crystal	symmetry	case	theory	remark	result	experiment
Heusler TiCo₂Ge	-	-1% biaxial strain parallel to (110)	PBEsol	without LO-TO splitting	maximum zone-center phonon frequency (no LO-TO splitting) 269 cm-1	-
YSn₂N₃	P3̄m1	-	vdW-DF2	-	formation enthalpy -0.15 eV per atom	-
CaPdPtGa₂	I4̄m2	-	HSE06	doubtful: it includes the strain energy of another functional's geometry	formation enthalpy -0.87 eV per atom	-
Na₂CaHfTe₄	P2/m	P = 6 GPa	revM11	-	computed lowest direct bandgap 4.910 eV	-
AuScS₂	R3̄m	constrained to the AuAlS₂ lattice	DD-r²SCANH	-	computed energy gap 1.56 eV	-
V₂CO	I4₁/amd	constrained to the Ti₂CO lattice	PBEsol	-	density of electronic states g(E) within roughly 0.2 eV on either side of the Fermi level 0.944 states/eV per atom	-
GeSi₅	P3m1	-	LDA	-	mean atomic volume 20.0 Å³/atom	-
TiVS2Te2	P-6m2	-	r²SCAN+rVV10	-	lowest zone-center optical phonon frequency (negative if imaginary) 27.48 cm-1	-
zinc oxide	-	[112̄0] axis strained uniaxially by +1%	PBEsol	-	mean atomic volume 11.8 Å³/atom	unstrained ZnO (P63mc): volume 11.90 Å³/atom (293 K, diffraction)
ordered CuSnAs₁.₅Sb₀.₅	C2	-	LDA	-	density of electronic states g(E) within roughly 0.2 eV on either side of the Fermi level 0.450 states/eV per atom	-
BiInSe3	P21/m	-	LDA	-	effective mass of electrons 0.10 m₀	-
Al3Ni2	Immm	-2% biaxial strain in the (100) plane	r2SCAN	-	density of electronic states g(E) within roughly 0.2 eV on either side of the Fermi level 0.404 states/eV per atom; E_strain 8.601 meV per atom; mean in-plane stress σ∥ (positive = tensile) -5.406 GPa	-
Zr₂PdSb₃	P4̄m2	(001) biaxial strain, ε∥ = +3%, ε⊥ = 0	PBEsol	without LO-TO splitting	maximum zone-center phonon frequency (no LO-TO splitting) 176 cm-1	-
NaAlAsH	P6₃mc	[112̄0] axis strained uniaxially by -1%	r2SCAN	-	average lateral strain 0.266 %	-
RbLiH2I4	I222	-	PBEsol	-	bulk modulus B 10 GPa	-
CdSnS2	C2/m	on the lattice of PbSnS2	PBEsol	doubtful: the gap is so narrow that the bands may be crossed or inverted	computed lowest direct bandgap 0.811 eV	-
Ti₃SSe₃Te₂	P3m1	-	HSE06+D3(BJ)	-	computed energy gap 0.00 eV	-
ordered Sn₀.₅Ge₀.₅	P6̄m2	-	HSE06	without LO-TO splitting	maximum zone-center phonon frequency (no LO-TO splitting) 260 cm-1	-
LaBiIn₂O₆	Imm2	-	r2SCAN	-	computed energy gap 3.25 eV	-
ordered AuTe₀.₅S₀.₅	Cmc2₁	-	PBEsol	doubtful	mean atomic volume 23.4 Å³/atom	-
CrTiWN₃	P3m1	-	PBEsol	-	bulk modulus B 344 GPa	-
NaFeS₃	R3̄	+2% biaxial strain parallel to (0001)	PET-MAD-S 1.6 (machine-learned potential)	doubtful: it relaxed to a cell whose proportions differ from the given one's by over 8%; without LO-TO splitting	maximum zone-center phonon frequency (no LO-TO splitting) 383 cm-1	-
Hf₄AlPC₂	P6̄m2	-	r2SCAN	without LO-TO splitting	maximum zone-center phonon frequency (no LO-TO splitting) 553 cm-1	-
Ti₃GaC	Cmcm	-	r2SCAN	-	maximum distance from Ti to its first-shell neighbors 2.143 Å	-